GeSSe (space group P3m1) by PBE+D3(BJ) => density 4.897 g/cm³, mean distance to the nearest neighbour 2.495 Å, lattice constant a 3.500 Å, lattice constant c 11.74 Å, mean distance from the Ge site to its 6 nearest neighbours 2.495 Å; vs experiment: GeSSe (β): density 3.6 g/cm³ (phase obtained by shock compression)
Sn2CuAu5 (space group Pmm2) by DFT (PBEsol) => density 14.79 g/cm³, mean distance to the nearest neighbour 2.776 Å, lattice constant a 4.480 Å, lattice constant b 6.001 Å, lattice constant c 5.368 Å, mean distance from the Au site to its 12 nearest neighbours 2.952 Å
ZrHfSi2O8 (space group Amm2) by DFT (r2SCAN) => density 5.642 g/cm³, mean distance to the nearest neighbour 1.854 Å, lattice constant a 3.606 Å, lattice constant b 6.001 Å, lattice constant c 12.35 Å, mean distance from the Si site to its 4 nearest neighbours 1.801 Å
Lu2SiGe (space group Pmn2_1) by DFT (LDA) => density 9.613 g/cm³, mean distance to the nearest neighbour 2.662 Å, lattice constant a 3.740 Å, lattice constant b 7.580 Å, lattice constant c 5.492 Å, mean distance from the Lu site to its 7 nearest neighbours 2.900 Å
delafossite CuAlO2 (space group R-3m) by DFT (r2SCAN) => density 5.137 g/cm³, mean distance to the nearest neighbour 1.875 Å, lattice constant a 2.843 Å, lattice constant c 16.97 Å, mean distance from the Al site to its 6 nearest neighbours 1.903 Å; vs experiment: density 5.104 g/cm³ (rhombohedral, X-ray), a = 2.86 Å (delafossite)
Ti2HfPb3O9 (space group P4mm) by DFT (PBEsol) => density 8.893 g/cm³, mean distance to the nearest neighbour 2.047 Å, lattice constant a 3.959 Å, lattice constant c 12.39 Å, mean distance from the Hf site to its 5 nearest neighbours 2.013 Å
ZnBi2SiO6 (space group R3) by DFT (PBEsol) => density 8.825 g/cm³, mean distance to the nearest neighbour 1.935 Å, lattice constant a 5.445 Å, lattice constant c 13.35 Å, mean distance from the Si site to its 6 nearest neighbours 1.815 Å
monoclinic Nb6C5 (space group C2/m) by DFT (PBE) => density 7.615 g/cm³, mean distance to the nearest neighbour 2.147 Å, lattice constant a 5.495 Å, lattice constant b 9.495 Å, lattice constant c 5.481 Å, β of the conventional cell 109.7 °; vs experiment: a = 5.447, b = 9.435, c = 5.447 Å (diffraction, on the paper's own axes)
ScInSiGeO7 (space group C2), C2 order with 100% unlike pairs by DFT (r2SCAN) => density 4.575 g/cm³, mean distance to the nearest neighbour 1.758 Å, lattice constant a 10.44 Å, lattice constant b 8.689 Å, lattice constant c 6.615 Å, β of the conventional cell 115.6 °
Cs2TaNbO6 (space group Pmm2) by DFT (PBEsol) => density 5.963 g/cm³, mean distance to the nearest neighbour 2.107 Å, lattice constant a 3.821 Å, lattice constant b 7.643 Å, lattice constant c 6.060 Å, mean distance from the Cs site to its 12 nearest neighbours 3.310 Å
Zn2Sc (space group I4/mmm) by DFT (PBEsol) => density 5.927 g/cm³, mean distance to the nearest neighbour 2.712 Å, lattice constant a 3.012 Å, lattice constant c 10.85 Å, mean distance from the Zn site to its 14 nearest neighbours 2.961 Å
TaNbSSe3 (space group P3m1) by PBE+D3(BJ) => density 7.240 g/cm³, mean distance to the nearest neighbour 2.552 Å, lattice constant a 3.391 Å, lattice constant c 12.50 Å, mean distance from the Nb site to its 6 nearest neighbours 2.589 Å
Cu2CoAuP2 (space group Pmn21) by DFT (PBE) => density 8.574 g/cm³, mean distance to the nearest neighbour 2.289 Å, lattice constant a 3.540 Å, lattice constant b 7.688 Å, lattice constant c 6.332 Å, mean distance from the Cu site to its first shell of neighbours 3.011 Å
Ta2Ni (space group Fm-3m), +0.8% strain applied along the [001] axis by DFT (PBEsol) => density 13.67 g/cm³, mean distance to the nearest neighbour 2.550 Å, shortest distance from Ta to its first shell of neighbours 2.550 Å, longest distance from Ta to its first shell of neighbours 2.550 Å, mean transverse strain -0.290 %
1T-molybdenum(IV) sulfide (space group P-3m1) by rev-vdW-DF2 => density 5.027 g/cm³, mean distance to the nearest neighbour 2.426 Å, lattice constant a 3.190 Å, lattice constant c 6.000 Å, mean distance from the S site to its 3 nearest neighbours 2.426 Å; vs experiment: a = 3.19, c = 5.945 Å (single crystal, 293 K, single-crystal X-ray diffraction); MoS2 (hexagonal, P63/mmc): density 5060 kg/m³ (298 K)
Pb4SSe3 (space group Imma) by DFT (PBEsol) => density 8.244 g/cm³, mean distance to the nearest neighbour 2.990 Å, lattice constant a 6.047 Å, lattice constant b 6.047 Å, lattice constant c 24.19 Å
Co2CdMgO4 (space group Pm) by DFT (PBEsol) => density 5.308 g/cm³, mean distance to the nearest neighbour 1.972 Å, lattice constant a 5.292 Å, lattice constant b 3.274 Å, lattice constant c 5.753 Å, β of the conventional cell 90.79 °
Ge3P4 (space group P6_3/m) by DFT (r2SCAN) => density 3.441 g/cm³, mean distance to the nearest neighbour 2.333 Å, lattice constant a 10.00 Å, lattice constant c 3.809 Å, mean distance from the P site to its 3 nearest neighbours 2.344 Å
SnHfSi2O8 (space group I-4m2) by DFT (PBEsol) => density 6.213 g/cm³, mean distance to the nearest neighbour 1.713 Å, lattice constant a 6.541 Å, lattice constant c 6.014 Å, mean distance from the Sn site to its 8 nearest neighbours 2.190 Å
AgCd2CCl (space group Imma), Ima2 order by DFT (r2SCAN) => density 6.806 g/cm³, mean distance to the nearest neighbour 2.441 Å, lattice constant a 6.448 Å, lattice constant b 8.979 Å, lattice constant c 6.407 Å
SnPdY (space group F-43m) by DFT (r2SCAN) => density 7.210 g/cm³, mean distance to the nearest neighbour 2.864 Å, lattice constant a 6.614 Å, mean distance from the Y site to its 4 nearest neighbours 2.864 Å
MnTiSr2O6 (space group P4/mmm), P4/mmm ordering, 33% unlike pairs by DFT (LDA) => density 5.640 g/cm³, mean distance to the nearest neighbour 2.038 Å
LuCaNa3Se4 (space group P-43m) by DFT (PBEsol) => density 3.750 g/cm³, mean distance to the nearest neighbour 2.757 Å, lattice constant a 6.428 Å, mean distance from the Lu site to its 4 nearest neighbours 2.704 Å
thallium phosphide (TlP) (space group Pm-3m) by DFT (PBEsol) => density 9.209 g/cm³, mean distance to the nearest neighbour 3.021 Å, lattice constant a 3.488 Å, mean distance from the P site to its 8 nearest neighbours 3.021 Å
BAl3As4 (space group P-4m2) by DFT (PBE) => density 3.864 g/cm³, mean distance to the nearest neighbour 2.366 Å, lattice constant a 3.867 Å, lattice constant c 11.25 Å, mean distance from the B site to its 4 nearest neighbours 2.241 Å
PdCoMn2 (space group P-6m2) by DFT (PBE) (remark: not the ground state) => density 8.213 g/cm³, mean distance to the nearest neighbour 2.559 Å, lattice constant a 2.794 Å, lattice constant c 8.229 Å, mean distance from the Mn site to its 12 nearest neighbours 2.705 Å
B2 cobalt aluminide by DFT (PBE) => density 6.156 g/cm³, mean distance to the nearest neighbour 2.469 Å, lattice constant a 2.851 Å, shortest distance from Co to another atom 2.469 Å; vs experiment: density 6.14 g/cm³ (B2, from lattice parameters), a = 2.862 Å (CsCl type)
cubic perovskite barium titanium oxide, +1% strain applied along the [001] axis by DFT (LDA) => density 6.243 g/cm³, mean distance to the nearest neighbour 2.139 Å, shortest distance from Ba to its first shell of neighbours 2.787 Å, longest distance from Ba to its first shell of neighbours 2.805 Å, mean transverse strain -0.251 %; vs experiment: unstrained BaTiO3 (cubic, Pm-3m): density 6.02 g/cm³
tiemannite (mercuric selenide), biaxial ε_∥ = -1.2%, (001) plane by DFT (r2SCAN) => density 7.865 g/cm³, mean distance to the nearest neighbour 2.677 Å, shortest distance from Se to its first shell of neighbours 2.677 Å, longest distance from Se to its first shell of neighbours 2.677 Å, strain normal to the (001) plane 1.825 %; vs experiment: unstrained HgSe (zincblende, F-43m): density 8.27 g/cm³
Ti3SnC4 (space group P-43m) by DFT (LDA) => density 4.850 g/cm³, mean distance to the nearest neighbour 2.037 Å, lattice constant a 4.737 Å, mean distance from the Sn site to its 4 nearest neighbours 2.149 Å
Sn2InAl3O8 (space group Cm) by DFT (PBEsol) => density 4.942 g/cm³, mean distance to the nearest neighbour 1.909 Å, lattice constant a 22.83 Å, lattice constant b 3.131 Å, lattice constant c 5.397 Å, β of the conventional cell 102.2 °
MgZn3S4 (space group Pm) by DFT (PBEsol) => density 3.607 g/cm³, mean distance to the nearest neighbour 2.332 Å, lattice constant a 6.281 Å, lattice constant b 3.835 Å, lattice constant c 6.664 Å, β of the conventional cell 90.04 °